Calculated properties

Compound & Symmetry & Case & Theory & Remark & Volume [Å³/atom] & experiment \\
\hline
SnInCdMgSr & C2, #5 & - & rMS-RPBEl & - & 28.2 & - \\
Cu2NiIn & P4/mmm & - & r²SCAN-L & - & 13.7 & - \\
Ni4LaGe & Cmmm, #65 & - & PBEsol & - & 14.3 & - \\
Pt4VMnTa2 & Cmmm, #65 & - & HSE06 & - & 15.3 & - \\
Co2Ni2GeSi & P4mm & - & PBEsol & - & 11.3 & - \\
Mg3Zn2Cu & Cmmm & - & HSE06 & - & 17.2 & - \\
CaRbH2F & P4/mmm, #123 & +0.8% [100] uniaxial strain & LDA & - & 16.6 & - \\
CsS & P-6m2, #187 & - & HSE06 & - & 40.4 & CsS (Immm): volume 43.97 Å³/atom (diffraction) \\
Zr2SSe2Te & Pm & - & r²SCAN+D3(BJ) & - & 26.7 & - \\
NaFeS2 & C2/m & - & PBEsol & not the ground state; doubtful & 18.3 & NaFeS2 (I222): volume 22.84 Å³/atom (diffraction) \\
zinc-blende SiGe & F-43m & +3.6% biaxial strain in the (111) plane & GFN1-xTB (tight binding) & - & 24.4 & - \\
ZnAg2GeS3Te & Cm, #8 & - & MACE-MPA-0+D3(BJ) (machine-learned potential) & - & 22.9 & - \\
ScLi2O6I & R-3, #148 & at 8 GPa & PBEsol & - & 10.0 & - \\
Zn4S2SeTe & Amm2, #38 & - & r²SCAN+rVV10 & - & 22.2 & - \\
Be4Se3O & P-43m, #215 & - & r2SCAN & - & 14.2 & - \\
MgLa2TiO6 & C2/m & - & HSE06 & - & 12.1 & MgLa2TiO6 (P21/c): volume 12.10 Å³/atom (diffraction) \\
Ca2Cu2AsBi & Amm2, #38 & - & PET-OMat-S (machine-learned potential) & - & 22.8 & - \\
CoRu2W & P4/mmm, #123 & - & TM & - & 13.2 & - \\
PtPd & Pmmn & - & r2SCAN & - & 15.1 & - \\
Al2ScYN4 & C2/m, #12 & +3% (001) biaxial strain & PBEsol & - & 10.9 & - \\
YCdKF6 & P312, #149 & - & HSE06 & - & 19.0 & - \\
CdMg2O3 & Immm, #71 & - & r2SCAN & - & 10.7 & - \\
SnCs2Cl2I2 & I4/mmm, #139 & +1.6% (100) biaxial strain & PET-OMAD-S+D3(BJ) (machine-learned potential) & - & 39.8 & - \\
Mg4STe3 & Pmm2, #25 & - & r2SCAN & - & 30.6 & - \\